Simulation summary

DFT-r2SCAN predicts that Lu3InC in Pm-3m (+1.6% biaxial strain in the (110) plane, other dimensions held) has a mean distance to the closest neighbouring atom of 2.600 angstrom, a minimum distance from Lu to its nearest neighbors of 2.402 angstrom and a longest Lu–X distance (X = first-shell neighbor) of 2.421 angstrom.

HSEsol predicts that Cs2MgZnAg2S4 in C222 has a computed band gap of 3.13 eV.

OFR2 gives Al3In4N4P3 in Imm2 a density of states within about 0.4 eV of the Fermi energy of 0.066 states/eV per atom.

SevenNet-0 (machine-learned potential) predicts that FeBiO in R-3m has a volume per atom of 17.4 Å³/atom.

WC gives BaCuO6I in P-31c (remark: doubtful: it includes the strain energy of another functional's geometry) a formation enthalpy of -1.02 eV per atom.

DFT-r2SCAN gives CuMn2InTe4 in I-42m a computed band gap of 1.20 eV.

DFT-r2SCAN gives Hf2NiCu3AlGa in P3m1 a unit-cell parameter a of 4.139 angstrom, a lattice parameter c of 15.81 angstrom, a density of 9.953 g/cm^3, a mean distance to the closest neighbouring atom of 2.515 angstrom, a minimum distance from Hf to its nearest neighbors of 2.591 angstrom and a longest Hf–X distance (X = first-shell neighbor) of 3.176 angstrom.

DFT-PBEsol predicts that Cu2CoCrO4 in P-3m1 (spins parallel) has a unit-cell parameter a of 2.889 angstrom, a lattice parameter c of 11.28 angstrom, a density of 6.152 g/cm^3 and a mean distance to the closest neighbouring atom of 1.860 angstrom.

AM05 gives Zr4Pd5In in P4/mmm a density of states within about 0.2 eV of the Fermi energy of 1.007 states/eV per atom.

DFT (LDA) gives Tl2BiO5 in C2/c (-2.25% uniaxial strain along [100]) a density of states within about 0.4 eV of the Fermi energy of 0.209 states/eV per atom.

DFT-PBEsol predicts that CoNi8CuSn2 in P3m1 has a total magnetic moment per atom of 0.26 μ_B/atom.

DFT-HSE06 predicts that β-SnSe (-3% biaxial strain in the (001) plane) has a computed Eg (direct) of 0.664 eV and a hole effective mass mh* harmonically averaged over directions of 0.091 m_0. Experimentally, unstrained SnSe (Pnma) has a hole mass of 0.35 m_e (photoemission). Experimentally, unstrained SnSe (orthorhombic layered Pmcn, Pnma) has a smallest direct gap of 1.05 eV (300 K, polarised white-light reflection/transmission).

DFT-HSE06 predicts that Al3Ga4N4P3 in Imm2 has a computed band gap of 0.74 eV.

DFT-PBEsol predicts that Sb3Se3O in P63/m has a formation enthalpy of -0.43 eV per atom.

DFT-r2SCAN predicts that AgSn2InTe4 in P2/m (-1.5% biaxial strain in the (100) plane) has a density of states within about 0.2 eV of the Fermi energy of 0.402 states/eV per atom, an E_strain of 2.777 meV per atom and an average in-plane stress (σxx + σyy)/2 (tensile > 0) of -0.977 GPa.

PET-OMat-S (machine-learned potential) predicts that La3Rh2ZnGa2 in Amm2 has a volume per atom of 23.5 Å³/atom.

DFT-HSE06 gives Eu3HgSTe3 in R3m (+2% biaxial strain in the (11-20) plane) a total magnetic moment per atom of 2.62 μ_B/atom.

DFT-PBEsol predicts that Ca2SbH in P4/nmm has a computed Eg (direct) of 1.072 eV.

DFT-PBEsol predicts that PdNi7Ge4 in P-3m1 has a volume per atom of 11.8 Å³/atom.

DFT-PBEsol predicts that Ba2MnN3 in P-1 has a total magnetic moment per atom of 0.00 μ_B/atom.

DFT-PBEsol gives epsilon-Bi2O3 in Pccn a volume per atom of 17.5 Å³/atom. Measurements on it find a volume of 17.62 Å³/atom (293 K, diffraction).

DFT-r2SCAN predicts that YNiIn in P-62m (+3% biaxial strain in the (10-10) plane) has a volume per atom of 20.6 Å³/atom.

DFT-r2SCAN gives CuAg7 in Fm-3m (+1% biaxial strain in the (100) plane) a density of 10.09 g/cm^3, a mean distance to the closest neighbouring atom of 2.842 angstrom, a minimum distance from Ag to its nearest neighbors of 2.842 angstrom, a longest Ag–X distance (X = first-shell neighbor) of 2.895 angstrom and a strain perpendicular to the (100) plane of -0.844 %.

DFT-r2SCAN predicts that HfIr in Pm-3m (on the lattice of TiIr) has a density of states within about 0.2 eV of the Fermi energy of 0.756 states/eV per atom and a mean magnitude of the group velocity on the Fermi surface of 6.925 10⁵ m/s.

DFT-r2SCAN gives Ba4Sn3Ge9 in Cm a density of states within about 0.4 eV of the Fermi energy of 0.386 states/eV per atom.

DFT-r2SCAN gives In2O3 in C2/m (at 2 GPa) a unit-cell parameter a of 13.63 angstrom, a cell parameter along the b axis of 3.299 angstrom, a lattice parameter c of 8.288 angstrom, a density of 7.569 g/cm^3, a mean distance to the closest neighbouring atom of 2.133 angstrom and a minimum distance from In to its nearest neighbors of 2.077 angstrom. When In2O3 (D5_3, Ia-3) at ambient pressure is measured, the density is 7.179 g/cm³.

MACE-MPA-0 (machine-learned potential) predicts that Ag2Se3 in Immm has a volume per atom of 23.0 Å³/atom.

DFT-HSE06 gives Pb3O4 in Pbam (-1% biaxial strain in the (001) plane) a longest Pb–X distance (X = first-shell neighbor) of 3.150 angstrom and a strain perpendicular to the (001) plane of 0.329 %.

PET-OMat-S (machine-learned potential) predicts that Fe5Ge in P-3m1 (+1% biaxial strain in the (11-20) plane, other dimensions held) has an E_strain of 2.373 meV per atom and an average in-plane stress (σxx + σyy)/2 (tensile > 0) of 3.193 GPa.

DFT-r2SCAN predicts that 21R-SiC in R3m (at 6 GPa) has a volume strain εV of -2.482 %.

DFT-PBEsol predicts that Mn3Si in Pm-3m has a lowest zone-center optical phonon frequency (negative if imaginary) of 232.0 cm⁻¹.

HSE06+BSE predicts that CdB2O4 in I4/m has a binding energy of the first direct exciton of 0.737 eV and a refractive index at λ = 589 nm from the Bethe–Salpeter equation of 1.846.